ordered In1.5Al0.5NP (No. 35); GGA-PBE; volume 19.2 Å³/atom
cubic lanthanum titanium trioxide, +1.2% biaxial strain in the (001) plane; r²SCAN; volume 12.4 Å³/atom; vs experiment: unstrained LaTiO3 (Pm-3m): volume 12.05 Å³/atom (diffraction)
CuAu-type In0.5Ga0.5As; PBE+D3(BJ); volume 25.7 Å³/atom
TiHf2NbO8 (No. 47), +1.2% biaxial strain in the (100) plane; GGA-PBEsol; volume 11.9 Å³/atom